Q: What does DFT-PBE give for KBaI₃ (Pnma)?
A: The formation energy per atom is -1.80 eV per atom.

Q: What does DFT-r2SCAN give for Hg₃Mg₃SeTe₅ (P3m1)?
A: The formation energy per atom is -0.65 eV per atom.

Q: What does MACE-MPA-0 (machine-learned potential) give for Mn₂FeNi (P4/mmm)?
A: The atomic volume is 12.1 Å³ per atom.

Measurements on GaAs (F-43m) find a Debye temperature of 344 K (0 K).
Q: What does DFT-PBEsol give for 2H-gallium monoarsenide?
A: The elastic Debye temperature θ_D is 331.5 K.

Q: What does DFT-r2SCAN give for Au₂CuSn₃ (P3̄m1)?
A: The DOS near E_F (about ±0.4 eV) is 0.330 states/eV per atom.

Measurements on unstrained Mo2GaC (P63/mmc) find a = 3.01, c = 13.18 Å (powder) and a density of 8.79 g/cm³ (theoretical density from lattice parameters).
Task: estimate the DFT-r2SCAN result for Mo₂GaC MAX phase ((0001) in-plane biaxial strain of -1.2%).
Answer: cell parameter a 3.024 Å, c-axis length 13.26 Å, density 8.653 g/cc, ⟨d_NN⟩ 2.273 Å, shortest Mo–neighbor distance in the first coordination shell 2.113 Å and largest Mo–ligand distance in the first coordination shell 2.113 Å

Task: estimate the PBE+D3(BJ) result for WMoO₄ (P6̄m2) (+1% uniaxial deformation along [11̄00], cell otherwise fixed) (remark: without LO-TO splitting).
Answer: highest optical phonon frequency at Γ 714 1/cm

Q: What does PBE+U give for PtFeRu2O6 (Cmmm)?
A: The net spin moment is 0.00 μB/atom.

Task: estimate the DFT-PBE result for MgCuZn₄O₆ (P3m1) (+3% equibiaxial strain in (0001), other strain components zero).
Answer: strain-induced change in total energy 18.48 meV atom⁻¹ and average in-plane stress (tensile positive) 7.733 GPa

Task: estimate the DFT-PBE result for HgZnSeTe (R3m) (+2% uniaxial strain parallel to [112̄0]).
Answer: min. optical phonon freq. at Γ (imag. as negative) 29.49 1/cm

Task: estimate the SevenNet-l3i5 (machine-learned potential) result for LaYCu2Sb4 (P4mm) (-1.2% biaxial strain in the (110) plane).
Answer: strain-induced change in total energy 2.070 meV atom⁻¹ and average in-plane stress (tensile positive) -1.170 GPa

Task: estimate the revTPSS result for Ag₃Sb (Pm3̄m) (10 GPa).
Answer: DOS near E_F (about ±0.2 eV) 0.270 states/eV per atom